Simulation summary

Formula  Symmetry  Case  Theory  Remark  Result  experiment
hafnium-doped wurtzite AlN (6.25% of the cation sites) with 2.08% compensating cation vacancies  -  (0001) film at -3% biaxial strain, one quasi-random Al44Hf3N48 cell  r²SCAN  not checked against measurements  lattice parameter a 3.048 Å; c-axis length 5.095 Å  -
Pd  Fm-3m, cubic  -  r²SCAN  run without spin, though r2SCAN would give the crystal moments  lattice parameter a 3.915 Å  a = 3.89 Å (cubic)
wurtzite-structure GaN  -  (0001) film at -3% biaxial strain  PBEsol  not checked against measurements  lattice parameter a 3.087 Å; c-axis length 5.262 Å  -
rock salt AlN with Zn on 16.7% of the cation sites and Ti on 16.7% of the cation sites  -  stress-free, one quasi-random Al32Zn8Ti8N48 cell  LDA  not checked against measurements  lattice parameter a 4.091 Å  -
planar-constrained hexagonal h-Al0.75Sc0.25N doped with Ge on 12.5% of cation sites and charge-balanced by 4.17% cation vacancies  -  stress-free, one quasi-random Al28Sc12Ge6N48 cell  r²SCAN  not checked against measurements  lattice parameter a 3.404 Å; c-axis length 4.306 Å  -
perovskite SrTiO3:La,Ga (2 La_Sr + 2 Ga_Ti per 8 f.u.)  -  one quasi-random cell, stress-free, space group Amm2, pseudocubic axes a ≤ b ≤ c  LDA  not checked against measurements  lattice parameter a 3.836 Å; b lattice parameter 3.859 Å; cell length c 3.859 Å; unit-cell volume per formula unit (V/Z) 57.12 Å3; mean angle subtended at a shared anion by adjacent octahedral cations 167.0 degrees; maximum lattice angle deviation from 90° 0.3 degrees  -
wz-AlN:Zn,V with 8.33% Zn and 4.17% V as percentages of all cation sites  -  stress-free, one quasi-random Al42Zn4V2N48 cell  PBEsol  not checked against measurements  lattice parameter a 3.127 Å; c-axis length 5.006 Å  -
8-formula-unit anatase TiO2 supercell with 4 Hf substituted for Ti  -  one quasi-random cell, stress-free, space group P21, the ideal anatase cell's axes a ≤ b  r²SCAN+rVV10  not checked against measurements  lattice parameter a 3.883 Å; b lattice parameter 3.883 Å; cell length c 10.043 Å; unit-cell volume per formula unit (V/Z) 37.85 Å3; maximum lattice angle deviation from 90° 0.2 degrees  -
wz-GaN:Mg,Hf with 16.7% Mg and 16.7% Hf as percentages of all cation sites  -  (0001) film at +2% biaxial strain, one quasi-random Ga32Mg8Hf8N48 cell  PBEsol  not checked against measurements  lattice parameter a 3.348 Å; c-axis length 5.119 Å  -
zinc blende AlN with Mg on 16.7% of the cation sites and Ta on 8.33% of the cation sites  -  stress-free, one quasi-random Al36Mg8Ta4N48 cell  LDA  not checked against measurements  lattice parameter a 4.433 Å  -
NiAs-type CuSn  -  -  RPBE  -  lattice parameter a 4.2396 Å; unit cell dimension c 5.1399 Å  a = 4.2, c = 5.1 Å (NiAs type (B8))
anatase cell of 8 TiO2 units in which erbium replaces 2 of the titanium atoms and 1 oxygen atom is missing  -  lowest arrangement found, stress-free, space group P1, the ideal anatase cell's axes a ≤ b  PBEsol  not checked against measurements; the anatase cell is probably only metastable; the anatase cell is partly reconstructed  lattice parameter a 3.617 Å; b lattice parameter 3.814 Å; cell length c 10.506 Å; unit-cell volume per formula unit (V/Z) 36.06 Å3; maximum lattice angle deviation from 90° 4.9 degrees  -
polar orthorhombic (Pca21) ZrO2 with Al on 6.25% of the cation sites and F on 3.12% of the anion sites  -  stress-free, one quasi-random Zr30Al2O62F2 cell  PBEsol  not checked against measurements  lattice parameter a 5.262 Å; unit-cell parameter b 5.033 Å; c-axis length 5.061 Å  -
Sc-doped layered hexagonal AlN (25% of cation sites, layers held flat)  -  clamped to the wurtzite phase's (0001) plane at 0% biaxial strain, one quasi-random Al36Sc12N48 cell  PBEsol  not checked against measurements  lattice parameter a 3.226 Å; c-axis length 4.447 Å  -
Al0.75Sc0.25N (wurtzite), La content 16.7% of cation sites  -  (0001) film at -2% biaxial strain, one quasi-random Al28Sc12La8N48 cell  PBEsol  not checked against measurements  lattice parameter a 3.300 Å; c-axis length 5.297 Å  -
cubic YSn3  -  -  r²SCAN  -  lattice parameter a 4.697 Å  a = 4.667 Å (experimental value quoted from Kawashima et al.)
γ-CuBe  -  -  RPBE  -  lattice parameter a 2.720 Å  a = 2.7 Å (CsCl type, 298 K)
Mg2Cu3Si  P63/mmc  -  r²SCAN  -  lattice parameter a 4.9745 Å; unit cell dimension c 7.8202 Å  a = 5.004, c = 7.872 Å (C14)
AlN (wurtzite), B content 16.7% of cation sites  -  (0001) film at 0% biaxial strain, one quasi-random Al40B8N48 cell  r²SCAN+rVV10  not checked against measurements  lattice parameter a 3.018 Å; c-axis length 4.842 Å  -
Ti2Ag  I4/mmm, tetragonal  -  RPBE  -  lattice parameter a 2.968 Å; unit cell dimension c 12.207 Å  a = 2.95 Å (MoSi2 type (C11b))
polar orthorhombic (Pca21) HfO2 with In on 3.12% of the cation sites and Ta on 3.12% of the cation sites  -  stress-free, one quasi-random Hf30InTaO64 cell  r²SCAN+rVV10  not checked against measurements  lattice parameter a 5.231 Å; unit-cell parameter b 5.017 Å; c-axis length 5.044 Å  -
Ca-substituted perovskite SrTiO3 (3 Ca on Sr sites per 8 formula units)  -  one quasi-random cell, stress-free, space group Pm, pseudocubic axes a ≤ b ≤ c  r²SCAN+rVV10  not checked against measurements  lattice parameter a 3.858 Å; b lattice parameter 3.875 Å; cell length c 3.877 Å; unit-cell volume per formula unit (V/Z) 57.95 Å3  -
Ga0.75Sc0.25N (wurtzite), In content 2.08% of cation sites  -  stress-free, one quasi-random Ga35Sc12InN48 cell  r²SCAN+rVV10  not checked against measurements  lattice parameter a 3.273 Å; c-axis length 5.207 Å  -
wurtzite AlN with Sc on 41.7% of the cation sites, with the dopants filling adjacent basal planes in turn  -  stress-free, Al28Sc20N48 cell  r²SCAN  -  lattice parameter a 3.272 Å; c-axis length 5.175 Å  -
AlN (wurtzite), Gd content 8.33% of cation sites  -  (0001) film at 0% biaxial strain, one quasi-random Al44Gd4N48 cell  r²SCAN  not checked against measurements  lattice parameter a 3.173 Å; c-axis length 5.043 Å  -
LuMo6Se8 Chevrel phase  -  -  r²SCAN  -  unit-cell parameter a referred to hexagonal axes 9.499 Å; c-axis length of the hexagonal unit cell 11.728 Å  -
Na2Li5Sn4  R-3m, rhombohedral  -  r²SCAN  -  unit-cell parameter a referred to hexagonal axes 4.925 Å; c-axis length of the hexagonal unit cell 73.004 Å  -
Sr3Ti2O7 in the Ruddlesden-Popper structure  -  (001) film at +3% biaxial strain, space group Cmc21, the ideal Ruddlesden-Popper cell's axes a ≤ b  r²SCAN+rVV10  not checked against measurements  lattice parameter a 4.007 Å; b lattice parameter 4.007 Å; cell length c 19.887 Å; unit-cell volume per formula unit (V/Z) 159.68 Å3; mean angle subtended at a shared anion by adjacent octahedral cations 173.1 degrees  -
SrPdIn  Pnma, orthorhombic  axes b < a < c  r²SCAN  -  lattice parameter a 7.635 Å; b-axis lattice constant 4.554 Å; unit cell dimension c 8.593 Å  -
polar orthorhombic (Pca21) Hf0.5Zr0.5O2 with S on 3.12% of the anion sites  -  stress-free, one quasi-random Hf16Zr16O62S2 cell  r²SCAN+rVV10  not checked against measurements  lattice parameter a 5.280 Å; unit-cell parameter b 5.077 Å; c-axis length 5.075 Å  -
Pca2₁ HfO2 with 6.25% Er on cation sites, compensated by vacancies on 1.56% of O sites  -  (111) film at 0% biaxial strain, one quasi-random Hf30Er2O63 cell  r²SCAN+rVV10  not checked against measurements  lattice parameter a 5.239 Å; unit-cell parameter b 5.033 Å; c-axis length 5.077 Å  -
wurtzite Al0.75Sc0.25N with Mg on 8.33% of the cation sites and Zr on 8.33% of the cation sites  -  stress-free, one quasi-random Al28Sc12Zr4Mg4N48 cell  LDA  not checked against measurements  lattice parameter a 3.289 Å; c-axis length 4.900 Å  -